GGA-PBEsol predicts that CaHfLi$_2$Sn$_4$ (No. 123) (remark: doubtful) has a D(E) averaged from about 0.2 eV below to about 0.2 eV above E$_F$ of 0.391 states/eV per atom.
GW (G₀W₀@PBE) gives AsAlO3 (R3m) (at 4.5 GPa) a theoretical lowest direct bandgap of 6.251 eV.
When YTaO4 (C2/c) is measured, the band gap is 5.0 eV (transmittance). HSEsol predicts that YTaO$_4$ (No. 115) has a theoretical lowest direct bandgap of 4.258 eV.
GGA-PBEsol gives LiAgP$_2$S$_6$ (No. 5) (-1.5% equibiaxial strain in (010), other strain components zero) a total energy per atom referenced to zero strain of 2.204 meV/atom and a mean in-plane stress σ$_∥$ (positive = tensile) of -1.014 GPa.
DFT-LDA predicts that VSnPtSe$_6$ (No. 156) (+0.5% [11$\bar{2}$0] uniaxial strain) has a D(E) averaged from about 0.2 eV below to about 0.2 eV above E$_F$ of 0.382 states/eV per atom, a DOS spin polarization near E$_F$ of 71.91 % and a largest single-site spin moment (m$_{max}$) of 1.548 μ_B.
PET-OMat-S (machine-learned potential) gives GeMoO$_5$ (No. 31) a V/N of 12.7 Å^3/atom.
HSE06@PBE predicts that Mo$_4$SSe$_7$ (No. 156) (-3.6% equibiaxial strain in (0001), other strain components zero) has a theoretical lowest direct bandgap of 1.796 eV.
PET-OMat-S (machine-learned potential) predicts that La$_2$AlInGeSi (No. 44) (+0.75% [100] uniaxial strain) has a total energy per atom referenced to zero strain of 0.307 meV/atom and a σ$_{uniaxial}$ (tensile > 0) of 0.509 GPa.